* ordered TaW0.5Mo0.5P2 in #38, neutral V_{Ta} (site 2 of 2), supercell of 24 atoms: DFT (r2SCAN) mean outward shift of the defect site's first shell of neighbours -0.069 Å, largest shift of a host atom 0.091 Å
* TlGaSeTe in #186, sheet, 1-layer slab: r2SCAN+rVV10 work function 4.99 eV
* PtPdSi2 in #11, Au_{Pd}, at a (010) biaxial strain of -3% (ordered structure's axes), site fraction 1/8: DFT-PBEsol substitution energy 1.69 eV
* PtZnO2 in #129, sheet, 3 layers thick: DFT (LDA) ionization potential 6.00 eV
* MoSi2-type Zr2Pd in #139, (100) surface plane, d_slab = 8.3 Å: DFT-PBEsol density of states within about 0.2 eV of the Fermi level 1.067 states/eV per atom
* Mg3H4Se5 in P-3m1, neutral Cu interstitial, 36-atom cell: PBE+D3(BJ) theoretical widest gap near the Fermi level 1.198 eV, theoretical gap between filled and empty levels 0.000 eV
* MoC in P63/mmc, (10-10) surface, 5.0 Å film: DFT-PBE work function 4.50 eV [experiment: MoC (phase not stated): work function 3.8 eV]
* Ta5Ge3 in #69, neutral V_{Ta} (4-fold site), supercell of 32 atoms, under tantalum-rich conditions: MACE-MPA-0 (machine-learned potential) formation energy 1.19 eV
* GeSSe, sheet: hybrid DFT (HSE06) (remark: doubtful) electron affinity 5.77 eV
* Cu3Se2 in #8, neutral V_{Cu} (8-fold site), supercell of 30 atoms: DFT (r2SCAN) mean outward shift of the defect site's first shell of neighbours 0.004 Å, largest shift of a host atom 0.128 Å
* β-niobium subnitride, neutral V_{N} (site 2 of 2), supercell of 27 atoms, under nitrogen-rich conditions: MACE-MPA-0 (machine-learned potential) formation energy 3.29 eV
* ZnAl2S4 in Fd-3m, neutral Al vacancy, 28-atom cell, from the pure elements: DFT (LDA) formation energy 6.42 eV
* GaAlNAs in #156, (11-20) surface plane, d_slab = 3.5 Å: DFT-PBEsol surface energy 0.21 J/m²
* In2AlSb2As in P3m1, (11-20) surface, 11.1 Å film: HSEsol electron affinity 4.03 eV
* indium(II) telluride (InTe) in #140, Se_{Te}, +1% biaxial strain in the (001) plane, 1/16 doping: DFT-PBEsol substitution energy -0.23 eV
* ordered Cd0.5Zn0.5Se in #160, (11-20) surface plane, d_slab = 6.2 Å: PBEsol+D3(BJ) ionization potential 5.57 eV
* TiTaAlC in P-3m1, (11-20) surface, 4.6 Å film: DFT-PBE work function 3.78 eV
* InSbSe3, sheet: hybrid DFT (HSE06) theoretical band gap 1.23 eV
* Zn3CdO4 in P-43m: DFT-PBE density 5.750 g/cm³, mean distance to the nearest neighbour 2.040 Å, lattice constant a 4.756 Å, mean distance from Zn to its 4 nearest neighbours 2.017 Å, mean distance from Cd to its 4 nearest neighbours 2.201 Å
* wurtzite magnesium monoxide in #186, (10-10) surface plane, d_slab = 11.4 Å: LAK ionization potential 5.74 eV [experiment: MgO (Fm-3m): ionisation energy 6.7 eV (MIES)]
* ordered PbS0.5Se0.5 in #166, (11-20) surface plane, d_slab = 4.2 Å: DFT-PBEsol mean distance to the nearest neighbour 2.725 Å, distance between the film's outermost nuclei 1.993 Å, shortest distance between two atoms 2.693 Å
* chalcopyrite CuAlSe2 in I-42d: PET-OMAD-S (machine-learned potential) volume 21.3 Å³ per atom [experiment: volume 21.54 Å³/atom (diffraction)]
* BiPO4 in Cmcm, (100) surface, 10.5 Å film: MS2 electron affinity 4.07 eV
* CaLaSn in #194, neutral Sn_{Ca}, 36-atom cell, chemical potentials of the pure elements: DFT (r2SCAN) formation energy 0.28 eV
* α-tin(II) oxide, sheet, 4 layers thick: PBE+D3(BJ) cleavage energy 0.58 J/m²
* Al3P2As in #31, (100) surface plane, d_slab = 3.9 Å: DFT (LDA) electron affinity 3.92 eV
* ordered Sn0.3Ge0.4Si0.3 in #1, neutral Sn_{Ge} (next to 2 Ge, 1 Si and 1 Sn), supercell of 30 atoms: DFT (r2SCAN) mean outward shift of the defect site's first shell of neighbours 0.128 Å, largest shift of a host atom 0.141 Å
* BiSb3Te4Se2, sheet: PET-OMat-S+D3(BJ) (machine-learned potential) energy of mixing from BiSb3Te6 and BiSb3Se6 as such sheets 12.49 meV/atom
* WS2, neutral S vacancy in a sheet, 36-atom cell, S-rich: PET-OMat-S (machine-learned potential) formation energy 3.00 eV
* PtCoOSe in #160, (11-20) surface plane, d_slab = 4.6 Å: DFT-PBEsol work function 5.04 eV
* C54 titanium digermanide in #70: rev-vdW-DF2 volume 16.5 Å³ per atom [experiment: volume 15.97 Å³/atom (diffraction)]
* wurtzite gallium monophosphide, (10-10) surface plane, d_slab = 13.4 Å: WC electron affinity 3.96 eV [experiment: GaP (F-43m): electron affinity 3.8 eV]